According to r2SCAN+SOC, CLa5Se4 (I4) has a mean density of states in a window of roughly ±0.4 eV centred on E_F of 0.462 states/eV per atom. According to DFT (LDA), body-centered cubic metallic silver has a calculated E_g of 0.00 eV. Experimentally, Ag (Fm-3m) has a band gap of 0 eV (a metal, no gap). According to r2SCANh, Ga3In2P5 (C2) has a calculated widest band gap in the vicinity of the Fermi level of 2.218 eV and a calculated HOMO-LUMO gap of 2.218 eV. As measured, Ga0.6In0.4P (alloy, F-43m) has a band gap of 1.85 eV (approximate, 30-35 nm film made by In ion implantation into GaP(111) and annealing). According to hybrid DFT (HSE06), the (10-10) surface of La3IrNi2Sn3 (P-62m) (19.2 Å film) (remark: doubtful: it includes the strain energy of another functional's geometry) has a surface formation energy of 1.10 J m⁻². At the rev-vdW-DF2 level, CaGeP2Sn (R3m) shows a lowest photon energy hν with α ≥ 10 μm⁻¹ of 0.906 eV, an optical reflectivity at a wavelength of 589 nm of 45.77 %, an imaginary part of the refractive index at 589 nm of 1.506, a refractive index n (λ = 193 nm) of 0.624 and an imaginary part of the refractive index at 193 nm of 2.068. According to PET-OMat-S (machine-learned potential), AsHfPTi (P-6m2) has a bulk elastic modulus of 131 GPa. At the DFT (r2SCAN) level, Co6ZnCd2Si3 (Cmmm) shows an average bond length from Cd to its 14 closest atoms of 2.793 Å. At the DFT (r2SCAN) level, Ge4Pd7PtSi4 (Cm) (large pair separation) shows a mean density of states in a window of roughly ±0.4 eV centred on E_F of 0.249 states/eV per atom and an E(pair) − E(isolated defects) of -0.077 eV. At the hybrid DFT (HSE06) level, the Al6CuNi2Rh3 (001) surface (C2/m) (12.4 Å thick film) shows a calculated E_g of 0.00 eV. According to DFT (r2SCAN), the Ag2DyIn (110) surface (Fm-3m) (4.9 Å thick film) has a surface formation energy of 0.70 J m⁻². According to PET-MAD-S 1.6 (machine-learned potential), hafnium incorporated on the niobium sublattice (Hf(Nb)) in NbSnTi2 (P42/mmc) (substitution level 1/8) has a substitutional energy of 0.04 eV. At the optPBE-vdW level, antimony incorporated on the phosphorus sublattice (Sb(P)) (site 1 of 6) in AsGa7P6 (Cm) (substitution level 1/12) shows a substitutional energy of 0.96 eV. According to DFT-PBEsol, bismuth incorporated on the tin sublattice (Bi(Sn)) in GeSi3Sn (R-3m) (substitution level 1/6) (remark: doubtful: it relaxed to a cell whose proportions differ from the given one's by over 8%) has a substitutional energy of 1.04 eV. According to HSE12, rhenium incorporated on the iridium sublattice (Re(Ir)) in A15 IrTi3 (Pm-3n) (substitution level 1/8) has a mean density of states in a window of roughly ±0.4 eV centred on E_F of 0.768 states/eV per atom. According to DFT-PBEsol, a (10-10)-cut slab of BiInO2 (≈9-Å-thick layer with the outermost Bi substituted by Au, indices in the ordered crystal's lattice basis) has a work function of 4.17 eV. According to DFT-PBEsol, the NbNiO4 (001) surface (C2/m) (6.1 Å thick film) has a surface formation energy of 0.86 J m⁻². At the HISS level, the Ba2I2MgS2 (100) surface (I4/mmm) (7.4 Å thick film) shows a valence band maximum below the vacuum level of 5.06 eV. According to PET-MAD-S 1.6 (machine-learned potential), AlB2GaInSb5 (Cm) has a polycrystalline P-wave velocity of 4.536 km s⁻¹, a speed of sound (shear waves, polycrystal) of 2.631 km s⁻¹ and a Θ_D (elastic) of 296.6 K. According to HSEsol, N2SiTi4 (Cmcm) has a mean density of states in a window of roughly ±0.4 eV centred on E_F of 0.385 states/eV per atom. At the HISS level, the H2InO5P (001) surface (P-1) (13.0 Å thick film) shows an electron affinity of 2.89 eV. At the HSEsol level, GeRhSc2Si (C2/m) shows a mean density of states in a window of roughly ±0.4 eV centred on E_F of 0.404 states/eV per atom. According to hybrid DFT (HSE06), C3HfTi2 (I4/mmm) has a calculated E_g of 0.00 eV. At the r2SCAN+D3(BJ)-ATM level, the MgN2Ti (11-20) surface (R-3m) (13.5 Å thick film) shows a calculated E_g of 0.88 eV. According to hybrid DFT (HSE06), the Co2TaTi (110) surface (P4/mmm) (8.0 Å thick film) has a mean density of states in a window of roughly ±0.2 eV centred on E_F of 0.484 states/eV per atom. According to hybrid DFT (HSE06), a neutral interstitial lithium atom (Li(i)) in Ba2O6TiZr (Fm-3m) (40-site supercell) has a calculated HOMO-LUMO gap of 0.000 eV. At the ωB97X level, BiBr6CsLi2 (R-3) shows a calculated widest band gap in the vicinity of the Fermi level of 8.680 eV and a calculated HOMO-LUMO gap of 8.680 eV. At the DFT (r2SCAN) level, the C3N2Ti6 (110) surface (C2/m) (8.7 Å thick film) shows a mean distance to the closest neighbouring atom of 2.005 Å, a slab thickness between the outermost nuclei of 7.674 Å and a minimum interatomic distance of 1.904 Å. According to DFT (LDA), Ir2LiMg2Zn3 (C222) (remark: doubtful: it includes the strain energy of another functional's geometry) has an alloy formation enthalpy from the I4/mmm parent compounds MgIrZn2 and MgIrLi2 of -28.18 meV/atom. At the DFT (r2SCAN) level, tellurium incorporated on the arsenic sublattice (Te(As)) in As2BaGe2 (P42mc) (substitution level 1/16) shows a substitutional energy of 0.41 eV. According to r2SCAN+rVV10+SOC, AuC2Li (P-6m2) (remark: doubtful: it includes the strain energy of another functional's geometry) has a formation energy per atom of 0.20 eV atom⁻¹. According to r2SCAN+D3(BJ), a neutral vacant gallium site (Va(Ga)) in CsGaSe2 (C2/c) (32-site supercell) has a net spin magnetization integrated over the cell of 1 μB and a highest spin magnetic moment among all atomic sites of 0.251 μB. At the DFT (r2SCAN) level, the Ag3RbTe2 (110) surface (C2/m) (4.3 Å thick film) shows a surface formation energy of 0.32 J m⁻².